compound, symmetry, method, V/N [Å^3/atom], observed
D022 Pt3V, -, "PET-OMat (a learned potential that was trained on PBE), at its own relaxed structure and not DFT's", 14.9, volume 14.36 Å³/atom (diffraction)
fergusonite NbO4Sm, -, BLYP, 13.9, -
3R-AgInO2, -, optB86b-vdW, 14.9, volume 14.63 Å³/atom (diffraction)
B4Y, "P4/mbm, No. 127", rVV10, 10.2, volume 10.16 Å³/atom (diffraction)
Ni3P, "I-4, No. 82", r2SCAN, 10.6, volume 10.98 Å³/atom (diffraction)
B2 GaNi, -, optB88-vdW, 12.4, volume 12.02 Å³/atom (diffraction)
Heusler AlPd2Zr, "Fm-3m, No. 225", r2SCAN+rVV10, 16.4, -
KTiO(AsO4), Pna21, r2SCAN, 14.6, volume 14.56 Å³/atom (diffraction)